Crystal & Space group & Case & expt. & Theory & Remark & Result \\
\hline
monoclinic BiLi$_{2}$LuTe$_{4}$ & P2/m & - & - & HISS+SOC & doubtful & conduction-band effective mass 0.41 m_e \\
rhombohedral Pt$_{3}$Si$_{2}$ & R$\bar{3}$m & - & - & GGA-PBEsol & - & formation energy -0.45 eV atom⁻¹ \\
orthorhombic CaCdMg$_{2}$O$_{4}$ & Cmmm & (001) biaxial strain, ε = +3% & - & DD-RSH-CAM & - & calculated minimum direct energy gap 5.577 eV \\
rhombohedral CuLa$_{2}$ & R$\bar{3}$m & - & - & r²SCAN & - & ρλ perpendicular to the c-axis 13.25 10⁻¹⁶ Ω m²; ρλ product along [001] 8.773 10⁻¹⁶ Ω m² \\
hexagonal NiSn & P6$_{3}$/mmc & uniaxially strained by +1.5% along [0001] & - & HSEsol & - & lowest zone-centre optic mode frequency (negative when imaginary) 140.3 1/cm \\
monoclinic LiO$_{6}$Sc$_{2}$Ta & P2$_{1}$/c & - & - & r²SCAN & without LO-TO splitting & maximum zone-center phonon frequency (no LO-TO splitting) 786 1/cm \\
CaGa2Si2 & P-3m1 & on the lattice of LaGa2Si2 & - & HSEsol+SOC & - & calculated band-gap energy 0.00 eV \\
orthorhombic Al$_{2}$Co$_{2}$GeSi & Imma & - & - & SevenNet-l3i5 (machine-learned potential) & - & bulk modulus 135 GPa \\
LuTaN2O & Pmc21 & - & - & MACE-MPA-0 (machine-learned potential) & - & arithmetic mean of the Voigt and Reuss shear moduli 74.91 GPa; aggregate Young's modulus Y (VRH) 193.9 GPa; polycrystalline Poisson's ratio ν (Hill average) 0.294; longitudinal wave velocity of the polycrystalline aggregate 4.983 km/s; S-wave velocity of the polycrystalline material 2.690 km/s; elastic Debye temperature θ$_{D}$ 381.9 K \\
RbSc2Cl7 & Cmmm & +3% biaxial strain in the (001) plane & - & r²SCAN & - & ΔE vs. the undeformed cell 13.70 meV/atom; mean biaxial stress (tension positive) 2.586 GPa \\
orthorhombic Pb$_{2}$SeTe & Pmm2 & uniaxially strained by +1.6% along [010] & - & DFT-LDA & - & ΔE vs. the undeformed cell 3.002 meV/atom; stress along the uniaxial loading direction (positive for tension) 1.958 GPa \\
orthorhombic Hf$_{2}$N$_{3}$Sc & Immm & - & - & BEEF-vdW & doubtful: it includes the strain energy of another functional's geometry & formation energy -1.81 eV atom⁻¹ \\
orthorhombic AlAsMgO & Pca2$_{1}$ & - & - & optPBE-vdW & - & hole conductivity effective mass (directional harmonic mean) 1.039 m_e \\
triclinic GeMg$_{4}$N$_{8}$Si$_{3}$ & P1 & - & - & r²SCAN & - & average high-frequency dielectric constant 4.207; polarization-averaged long-wavelength refractive index 2.051 \\
trigonal Hf$_{2}$SSe$_{2}$Te & P3m1 & uniaxially strained by +1.5% along [11$\bar{2}$0] & - & DFT-LDA & - & mean density of states in a window of roughly ±0.2 eV centred on E$_{F}$ 0.207 states/eV per atom \\
cubic GeIrV & F$\bar{4}$3m & - & - & rSCAN & - & cell volume per atom 16.2 Å³ per atom \\
monoclinic Al$_{3}$CuIrRu & P2/m & - & - & GGA-PBEsol & - & formation energy -0.39 eV atom⁻¹ \\
tetragonal AsBaGeRh$_{2}$ & I4mm & (001) biaxial strain, ε = +3% & - & MACE-MPA-0 (machine-learned potential) & - & lowest zone-centre optic mode frequency (negative when imaginary) 62.54 1/cm \\
LiHfIrSn & F-43m & - & - & r²SCAN & - & cell volume per atom 16.6 Å³ per atom \\
trigonal O$_{6}$SrTeZr & P312 & - & - & HSE & - & calculated band-gap energy 4.55 eV \\
tetragonal Al$_{2}$CoFe$_{5}$V$_{4}$ & I4/mmm & - & - & AM05 & - & calculated band-gap energy 0.00 eV \\
rhombohedral Ge$_{2}$MnSe$_{4}$ & R$\bar{3}$m & - & - & r²SCAN & - & mean density of states in a window of roughly ±0.2 eV centred on E$_{F}$ 0.381 states/eV per atom; spin polarization near the Fermi level 49.28 %; highest spin magnetic moment among all atomic sites 3.922 Bohr magnetons \\
tetragonal Ca$_{2}$GaO$_{6}$Sb & I4/m & - & - & r2SCAN+D3(BJ) & - & static ε$_{r}$ 21.1 \\
rhombohedral O$_{6}$SrTe$_{2}$ & R3 & - & - & DFT-LDA & - & formation energy -1.80 eV atom⁻¹ \\
tetragonal Bi$_{2}$MgO$_{6}$ & P4$_{2}$/mnm & uniaxially strained by +2% along [001] & - & AM05 & - & cell volume per atom 13.0 Å³ per atom \\
trigonal Al$_{2}$As$_{3}$B & P3m1 & - & - & GGA-PBEsol & without LO-TO splitting & maximum zone-center phonon frequency (no LO-TO splitting) 628 1/cm \\
tetragonal PdSb$_{3}$Zr$_{2}$ & P$\bar{4}$m2 & - & - & SCAN & - & cell volume per atom 22.1 Å³ per atom \\
tetragonal AuTi$_{3}$ & P4/mmm & (001) biaxial strain, ε = -1% & unstrained AuTi3 (Pm-3m): volume 17.83 Å³/atom (diffraction) & PET-OMAD-S (machine-learned potential) & - & cell volume per atom 16.4 Å³ per atom \\
monoclinic Ge$_{3}$O$_{8}$Sn & P2/m & - & - & TPSSh & - & calculated band-gap energy 2.57 eV \\
monoclinic AsBe$_{2}$P$_{3}$Sn$_{2}$ & C2 & (001) biaxial strain, ε = -1.2% & - & GGA-PBEsol & - & lowest zone-centre optic mode frequency (negative when imaginary) 89.27 1/cm \\
orthorhombic AlN$_{7}$Sc$_{6}$ & Immm & (001)-plane biaxial strain: +1.6%, cell clamped out of plane & - & GGA-PBEsol & - & mean biaxial stress (tension positive) 8.108 GPa \\
tetragonal Cs$_{4}$CuO$_{2}$RbSe & P4/mmm & - & - & r²SCAN & - & lowest zone-centre optic mode frequency (negative when imaginary) 19.40 1/cm \\